Calculated properties

SCAN run on HfZr2SiO8 [Cm] (remark: doubtful) finished: effective mass of electrons = 0.98 m0
CHGNet 0.3.0+D3(BJ) (machine-learned potential) run on Sr2AlNbO6 (strontium aluminum niobate) [P4/mmm], -1.6% biaxial strain parallel to (001) finished: volume = 12.0 Å³/atom
GGA-PBEsol run on cesium cadmium chloride (Cs3CdCl5) [I4/mcm] finished: lowest zone-center optical phonon frequency (negative if imaginary) = 12.42 cm⁻¹
optB88-vdW run on barium strontium zirconium oxide (BaSrZr2O6) [P4/mmm], sheared by +1.8% between the [100] and [001] axes (remark: doubtful: the result may have an error that comes from the set-up or the analysis) finished: effective mass of electrons = 0.49 m0
SevenNet-l3i5 (machine-learned potential) run on cesium gold bismuth bromide (Cs2AuBiBr6) [P4/mmm], pressure: 1 GPa finished: volume = 36.5 Å³/atom
PET-OMAD-S (machine-learned potential) run on NbW2CN2 [P-6m2], uniaxial [0001] strain of +1.2% finished: strain energy = 2.729 meV/atom, uniaxial stress σ (positive in tension) = 6.900 GPa
GGA-PBEsol run on InGa2N3 [P3m1] finished: volume = 12.9 Å³/atom
PET-MAD-S 1.6 (machine-learned potential) run on copper indium aluminum selenide (Cu2InAlSe4) [P-3m1], +2.25% [11-20] uniaxial strain, lateral dimensions fixed finished: strain energy = 2.760 meV/atom, uniaxial stress σ (positive in tension) = 1.590 GPa
LDA run on calcium iron oxide (Ca3Fe2O6) [I4/mmm] finished: crystallographic density Dx = 4.481 g/cm3, average nearest-neighbour interatomic distance = 1.966 Å, unit-cell parameter a = 3.653 Å, unit cell dimension c = 18.21 Å, average distance from the Ca site to its first coordination shell = 2.488 Å
GGA-PBE run on strontium hafnium ruthenium oxide (Sr2HfRuO6) [P4/mmm], +1.5% biaxial strain parallel to (110) finished: volume = 13.6 Å³/atom
r²SCAN run on B2 RuAl [Pm-3m], at 4 GPa finished: unit-cell parameter a = 2.966 Å, crystallographic density Dx = 8.152 g/cm3, average nearest-neighbour interatomic distance = 2.568 Å, minimum first-shell distance around Al = 2.568 Å, maximum first-shell Al–neighbour separation r_max = 2.568 Å, volumetric strain = -1.718 %; vs measured: RuAl (Pm-3m) at ambient pressure: a = 2.992 Å (quoted from Fleischer et al.); RuAl (B2, Pm-3m) at ambient pressure: density 7.95 g/cm³
GGA-PBE run on TiNb3Ir8 [P-4m2] finished: crystallographic density Dx = 15.95 g/cm3, average nearest-neighbour interatomic distance = 2.725 Å, unit-cell parameter a = 5.159 Å, unit cell dimension c = 7.292 Å, average Ir-site bond length (6 nearest neighbors) = 2.579 Å
PET-MAD-S 1.6 (machine-learned potential) run on tantalum niobium selenide (TaNbSe8) [P422] finished: polycrystalline shear modulus in the Voigt-Reuss-Hill approximation = 35.82 GPa, VRH-averaged elastic modulus E = 84.45 GPa, second-order elastic constant C11 = 116.5 GPa, second-order elastic constant C12 = 12.33 GPa, second-order elastic constant C13 = 6.14 GPa, second-order elastic constant C33 = 112.4 GPa
GGA-PBEsol run on hafnium titanium tin oxide (Hf2TiSnO8) [P2] (remark: doubtful) finished: direction-averaged hole mass mh (harmonic mean) = 1.706 m0
r2SCAN+D3(BJ) run on Zn2PCl [P3m1], +3% biaxial strain parallel to (0001) finished: volume = 22.7 Å³/atom
PBE+D3 run on Sn4Se5S3 [Cm] finished: computed E_gap = 0.40 eV